C5H12MnN2O9 (P-1): calculated and measured properties

Volume
- calculated, r2SCAN+U+rVV10: 9.17 Å³/atom
- expt.: 9.84 Å³/atom (293 K, diffraction)